First-principles data

Crystal  Symmetry  System  Method  Remark  Theoretical band gap [eV]  expt.
Sr2La2N3H  R-3m  -  DFT-HSE06  -  1.61  -
SrGaSbO  P6<sub>3</sub>mc  -  DFT-HSE06  -  1.68  -
MgHg<sub>3</sub>F<sub>6</sub>  R32  -  DD-r²SCANH with spin-orbit coupling  -  5.41  -
Ba<sub>3</sub>Cu<sub>2</sub>(CN<sub>2</sub>)N<sub>2</sub>  P-4m2  -  DFT-HSE06  -  1.14  -
SrAgP  P6<sub>3</sub>/mmc  -  DFT-r2SCAN  -  0.59  -
TbTaRu<sub>2</sub>  Fm-3m  -  DFT-HSE06  4f levels left out  0.00  -
MgTi<sub>2</sub>Ir<sub>2</sub>Sn<sub>2</sub>  I-42d  -  DFT-r2SCAN  -  1.15  -
Ag<sub>2</sub>TaNbO<sub>6</sub>  P2<sub>1</sub>/c  -  DFT-HSE06  -  3.20  -
BaPo(BO3)2  R-3  -  DFT-HSE06  -  4.72  -
Ti<sub>2</sub>Be<sub>2</sub>AlGe  P-6m2  -  DFT-r2SCAN  -  0.00  -
CsNbWO<sub>6</sub>  Ima2  nonmagnetic calculation  DFT-r2SCAN  -  3.37  CsNbWO6 (alloy, Fd-3m): band gap 3.5 eV (diffuse reflectance)
Ca<sub>2</sub>HfTiN<sub>4</sub>  Pmm2  -  DFT-HSE06  -  2.12  -
La<sub>2</sub>MgO<sub>4</sub>  I4/mmm  -  DD-r²SCANH with spin-orbit coupling  -  4.60  -
Th<sub>2</sub>(CN<sub>2</sub>)N<sub>2</sub>  Immm  -  DFT-HSE06  -  3.15  -
BiCl<sub>3</sub>  P6<sub>3</sub>  -  r²SCAN+D4  -  3.70  -
RbB<sub>2</sub>F<sub>7</sub>  Pc  -  r²SCAN+rVV10  -  9.11  -
SnClF  Aem2  -  DFT-HSE06  -  4.07  -
MgRuB  Fddd  -  DFT-r2SCAN  -  0.00  -
CsAgZnTe<sub>2</sub>  Cmme  -  r²SCAN+rVV10  -  1.79  -
Ba2Nb3SbO12  P1  -  DFT-r2SCAN  -  2.82  -
AlCl3  P6_3/mmc, #194  -  DFT-HSE06  -  5.33  -
elpasolite K<sub>2</sub>LiScF<sub>6</sub>  -  -  DFT-HSE06  -  9.48  -
Ni<sub>3</sub>InPbS<sub>2</sub>  R-3m  -  DFT-PBEsol  -  0.00  -
TaCuGeSi  P4/nmm  -  DFT-r2SCAN  -  0.00  -
Ga<sub>2</sub>Te<sub>5</sub>(NH<sub>2</sub>)<sub>2</sub>  P1  -  HSE06+D3  -  1.78  -
BaBr<sub>2</sub>Cl<sub>4</sub>  C2/m  -  DFT-HSE06  -  2.71  -
pyrochlore Y2Ti2O7  Fd-3m  -  DFT-r2SCAN  -  3.28  -
NaPaO3  Pnma  -  DFT-HSE06  -  5.08  -
CsSnH<sub>3</sub>  R3m  -  r²SCAN+rVV10  -  1.59  -
NdZnSbO  P4/nmm  -  DFT-HSE06  4f levels left out  0.76  -
Rb<sub>3</sub>AuBi<sub>4</sub>  P-4m2  -  DFT-PBE  -  0.00  -
La2InGaO6  P21/c  -  DFT-HSE06  -  4.89  -